DFT results

1. alpha-cristobalite GeO2 [P4_12_12, no. 92]: MACE-MPA-0+D3(BJ) (machine-learned potential) formation energy -1.81 eV per atom [experiment: GeO2 (phase not stated): formation enthalpy -538 kJ/mol, or -1.86 eV/atom (298 K)]
2. trigonal Ca3HfTi2O9 [P-3m1, no. 164]: mBJ hole mass (harmonic mean over directions) 1.549 m_e
3. tetragonal Au4VO4 [I-42m, no. 121]: MACE-MPA-0 (machine-learned potential) volume 16.0 Å³ per atom
4. hexagonal AlB5N6 [P-62m, no. 189], -3% uniaxial strain parallel to [1-100]: PBE+D3(BJ) lattice constant a 4.437 Å, lattice constant c 6.440 Å, density 2.447 g/cm³, mean distance to the nearest neighbour 1.464 Å, shortest distance from B to its first shell of neighbours 1.389 Å, longest distance from B to its first shell of neighbours 1.518 Å
5. rhombohedral Sb: GGA-PBEsol (remark: doubtful) density of states within about 0.4 eV of the Fermi level 0.166 states/eV per atom
6. monoclinic InGa5P3As3 [Pm, no. 6]: MACE-MPA-0 (machine-learned potential) volume 23.2 Å³ per atom
7. trigonal ordered In0.5Sc0.5N [P3m1, no. 156], in the unit cell of InAlN2: revTPSS calculated smallest direct gap 1.669 eV
8. wurtzite LiCl: GGA-PBEsol (remark: without LO-TO splitting) highest zone-center phonon frequency 373 cm⁻¹ [experiment: LiCl (Fm-3m): highest zone-centre phonon 201 cm⁻¹ (film, far-infrared transmission)]
9. tetragonal TiNbC2 [P4/mmm, no. 123]: GGA-PBE density of states within about 0.2 eV of the Fermi level 0.326 states/eV per atom, mean Fermi velocity 6.173 10⁵ m/s, shear modulus (Hill average) 208.1 GPa, Young's modulus (Hill average) 499.7 GPa, elastic constant C11 542.7 GPa, elastic constant C12 176.1 GPa
10. orthorhombic Bi2MoO6 [Cmce, no. 64], pressure: 12 GPa: GGA-PBEsol lattice constant a 5.264 Å, lattice constant b 15.35 Å, lattice constant c 5.353 Å, density 9.367 g/cm³, mean distance to the nearest neighbour 2.042 Å, shortest distance from Mo to its first shell of neighbours 1.853 Å [experiment: Bi2MoO6 (koechlinite, Pca21) at ambient pressure: density 8.281 g/cm³ (X-ray density)]
11. bcc Fe [Im-3m, no. 229]: LDA (VWN) net magnetic moment 2.07 μB per atom [experiment: saturation moment per atom 2.2 μB (bcc, 0 K)]
12. Sc2Ru3Co3C2 [P-4m2]: GGA-PBE volume 12.4 Å³ per atom
13. cubic LiAlH4 [P-43m, no. 215], ε_biax = -0.75% in the (110) plane: GGA-PBEsol static dielectric constant 12.6
14. orthorhombic TbGdPd2Cd8 [Cmmm, no. 65]: PBE+U lattice constant a 13.02 Å, lattice constant b 19.86 Å, lattice constant c 4.188 Å
15. Mg2TiSiO6 [Cm]: rigid-ion Morse (force field) volume 11.0 Å³ per atom
16. hexagonal YSi2 [P6/mmm, no. 191]: PET-MAD-S 1.6 (machine-learned potential) shear modulus (Hill average) 29.20 GPa, Young's modulus (Hill average) 78.24 GPa, elastic constant C11 118.0 GPa, elastic constant C12 89.56 GPa, elastic constant C13 42.23 GPa, elastic constant C33 149.4 GPa